With PET-OMat-S (machine-learned potential), we obtain for MoW3O12 (Cm) a cell volume per atom of 14.4 A^3/atom.
With SevenNet-l3i5 (machine-learned potential), we obtain for PbV2P4O14 (P-1) a cell volume per atom of 13.1 A^3/atom. When it is measured, the volume is 12.33 Å³/atom (diffraction).
With SevenNet-l3i5 (machine-learned potential), we obtain for ZrAl2PbO6 (Imm2) (-3% (010) biaxial strain) a cell volume per atom of 10.6 A^3/atom.
Calculations on Ir6TaGeSi (P-6) with GGA-PBEsol yield a cell volume per atom of 14.2 A^3/atom.
Calculations on GaInTe2 (I222) (-1% (100) biaxial strain) with GGA-PBE yield a cell volume per atom of 30.4 A^3/atom.
Calculations on ZnMgO2 (Pmn21) with GGA-PBE yield a cell volume per atom of 12.8 A^3/atom.
With revPBE, we obtain for LuCuNBr (P3m1) a cell volume per atom of 19.5 A^3/atom.
Calculations on NiY6I10 (P-1) (+1.5% [001] uniaxial strain) with GGA-PBEsol yield a cell volume per atom of 35.8 A^3/atom. When unstrained NiY6I10 (P-1) is measured, the volume is 36.06 Å³/atom (293 K, diffraction).
With PET-OMat-S (machine-learned potential), we obtain for NiPd (C2/m) a cell volume per atom of 13.2 A^3/atom.
With SevenNet-0 (machine-learned potential), we obtain for Cs2NaFeF6 (Fm-3m) (-1.5% biaxial strain in the (001) plane) a cell volume per atom of 17.2 A^3/atom. Experimentally, unstrained Cs2NaFeF6 (Fm-3m) has a volume of 16.68 Å³/atom (diffraction).
With GGA-PBE, we obtain for Cd2SSe (P3m1) (-1.5% biaxial strain in the (0001) plane) a cell volume per atom of 27.7 A^3/atom.
With rev-vdW-DF2, we obtain for MnPb2N2 (I4/mmm) a cell volume per atom of 19.1 A^3/atom.
Calculations on Cd2MgSeTe2 (P3m1) with r²SCAN yield a cell volume per atom of 32.4 A^3/atom.
Calculations on Tl3GeF7 (P4/mbm) (-0.8% (001) biaxial strain) with GGA-PBEsol yield a cell volume per atom of 16.9 A^3/atom.
Calculations on TaRuBa2O6 (P4/mmm) (+2.4% (001) biaxial strain) with GGA-PBEsol yield a cell volume per atom of 13.7 A^3/atom.
Calculations on Ga2Nb3Ta3 (Pmm2) with MACE-MPA-0 (machine-learned potential) yield a cell volume per atom of 17.1 A^3/atom.
With GGA-PBEsol, we obtain for HgCd7Se6Te2 (Amm2) a cell volume per atom of 29.6 A^3/atom.
Calculations on vacancy-ordered double perovskite potassium hexabromostannate (Fm-3m) (at 2 gigapascals) with LDA yield a cell volume per atom of 27.7 A^3/atom.
Calculations on NbSSe (P3m1) with PBE+D3(BJ) yield a cell volume per atom of 19.2 A^3/atom.
Calculations on GeSi7 (R3) (+0.8% (0001) biaxial strain) with PET-OMat-S (machine-learned potential) yield a cell volume per atom of 19.0 A^3/atom.
With GGA-PBEsol, we obtain for Ge (germanium) (I4/mmm) (starting from the I4/mmm structure) a cell volume per atom of 18.4 A^3/atom. Experiment gives Ge (Fd-3m) a volume of 22.63 Å³/atom (diffraction).
With GGA-PBE, we obtain for Co2Pb9Ca (P6/mmm) a cell volume per atom of 29.4 A^3/atom.
With Tersoff (force field), we obtain for 19H-SiC (P3m1) a cell volume per atom of 9.8 A^3/atom. In experiments on it, the volume is 10.34 Å³/atom (diffraction).
With GGA-PBE, we obtain for Ta3HfO8 (R-3) (at 3 gigapascals) a cell volume per atom of 10.8 A^3/atom.